Simulation summary

crystal, space group, case, method, remark, result, measured
Sc₃GaO₆ (scandium gallium oxide), R3, -, SCAN, doubtful: it includes the strain energy of another functional's geometry, heat of formation -3.4 eV atom⁻¹, -
Ti-Co-Hg compound Ti₄CoHg₃, P4/mmm, -, GGA-PBEsol, doubtful: it relaxed to a cell whose proportions differ from the given one's by over 8%, heat of formation -0.2 eV atom⁻¹, -
MgO₃Si post-perovskite, Cmcm, -2% biaxial strain in the (001) plane, HSE06 hybrid DFT, -, computed Eg^dir 7.513 eV; median optical transition energy E_med 16.16 eV; strain energy 11.97 meV atom⁻¹; average in-plane stress (σxx + σyy)/2 (tensile > 0) -11.91 GPa, "unstrained MgO3Si (enstatite, Pbca): band gap = 8.8 eV (300 K, normal-incidence specular reflectance)"
Mg₄S₃SnTe₂, R3m, -, optB88-vdW, doubtful: it includes the strain energy of another functional's geometry, heat of formation -1.1 eV atom⁻¹, -
AlAsIn₃P₃, P3m1, -, PET-MAD-S 1.6+D3(BJ) (machine-learned potential), -, V/N 25 Å³/atom, -
BrCuITl, P3m1, -, r2SCAN meta-GGA, -, electron effective mass m* 0.53 mₑ, -
Mg-Ta-Co compound MgTaCo₂, Fm3̄m, on the lattice of MgZrCo2, r2SCAN+SOC, -, magnetization M 0.3 μ_B/atom, -
Ga₂Hf₂O₇ (gallium hafnium oxide), C2/m, -, GGA-PBEsol, -, electron effective mass m* 0.41 mₑ, -
NaBiHf₂O₆ (sodium bismuth hafnium oxide), C2/m, -, r2SCAN meta-GGA, -, computed bandgap 3.6 eV, -
AgCo4, I4/m, -1.5% biaxial strain in the (001) plane, GGA-PBEsol, -, magnetization M 1.3 μ_B/atom, -
Zr-Rh compound Zr₈Rh, I4/mmm, -, MACE-MPA-0 (machine-learned potential), -, C11 63.54 GPa; C12 129.1 GPa; C13 77.80 GPa; C33 110.0 GPa; C44 32.95 GPa, -
Zr₂CoNiSi₂ (zirconium cobalt nickel silicide), C2/m, +0.75% uniaxial strain along [100], optB86b-vdW, -, "near-Fermi-level density of states (DOS, window half-width ≈ 0.2 eV) 0.621 states/eV per atom", -
Cs2ZnI4, P21/m, on the lattice of Cs2CdI4, TASK, -, computed Eg^dir 4.996 eV, -
C₁₄H₈S₆, P2₁/c, at 2 GPa, PET-OMat-S+D3(BJ) (machine-learned potential), -, V/N 12 Å³/atom, "C14H8S6 (P21/c) at ambient pressure: volume = 13.42 Å³/atom (298 K, diffraction)"
U₂RhC₂ (uranium rhodium carbide), I4/mmm, -, r2SCAN meta-GGA, -, magnetization M 0.5 μ_B/atom, -
In2Ga2AlSb5, C2221, -, r2SCAN meta-GGA, -, a 6.307 angstrom; lattice constant b 31.59 angstrom; c-axis length 6.309 angstrom; calculated density 5.310 g cm⁻³; average nearest-neighbor distance ⟨dNN⟩ 2.704 angstrom; minimum first-shell coordination distance d_min of Al 2.668 angstrom, -
As2Se3S, Cm, -, DFT-LDA, -, computed bandgap 0.6 eV, -
C₄H₆N₂Se₃, P2₁/c, -, HSE06+D3, -, computed bandgap 3.2 eV, -
Cr2Mn3Al, P4/mmm, +0.75% biaxial strain in the (100) plane, MACE-MPA-0 (machine-learned potential), -, V/N 12 Å³/atom, -
Hf₄NiAs (hafnium nickel arsenide), P4/mcc, -, GGA-PBEsol, -, V/N 18 Å³/atom, -
fcc Ni, -, "+1.5% biaxial strain in the (110) plane, other dimensions held", LDA (VWN), -, computed bandgap 0.0 eV, "unstrained Ni (Fm-3m): band gap = 0 eV (a metal, no gap)"
RhNi2Pt2, C2/m, -, MACE-MPA-0 (machine-learned potential), -, heat of formation 0.0 eV atom⁻¹, -
BeGeLiNaSe₄, I4̄, -, r2SCAN meta-GGA, -, electron effective mass m* 0.69 mₑ, -
KLaI₄ (potassium lanthanum iodide), P4/mmm, -, GGA-PBEsol, -, bulk modulus K 20 GPa, -